Within DFT-PBEsol, SrBi2S6 (space group P-31m) (-1% axial strain in the [1-100] direction) (remark: without LO-TO splitting) is found to have a top zone-centre optical mode of 288 cm^-1.

Sr2InBiO6 (space group C2/m) was studied in r2SCAN+D3(BJ), where its average high-frequency dielectric constant equals 4.766 and its long-wavelength index of refraction (isotropic average) equals 2.183.

Within DFT (LDA), 2H-NbS2 (space group P63/mmc) (+1% uniaxial strain along [11-20]) is found to have a D(E) averaged from about 0.2 eV below to about 0.2 eV above E_F of 0.924 states/eV per atom, a strain energy of 1.004 meV atom⁻¹ and an axial stress under uniaxial loading (tensile positive) of 1.739 GPa.

Experiment gives InSe (R3m) a highest zone-centre phonon of 227 cm⁻¹ (gamma (layered), Raman). Within PET-OMat-S+D3(BJ) (machine-learned potential), γ-indium monoselenide (remark: without LO-TO splitting) is found to have a top zone-centre optical mode of 221 cm^-1.